{"compound": "RhAg2Ga", "space_group": "P4/mmm", "method": "AM05", "density of states within about 0.2 eV of the Fermi level [states/eV per atom]": 0.236, "mean Fermi velocity [10⁵ m/s]": 6.473}
{"compound": "Zn", "space_group": "R-3m", "method": "LDA", "volume [Å³/atom]": 13.7, "expt.": "Zn (P63/mmc): volume 15.21 Å³/atom (diffraction)"}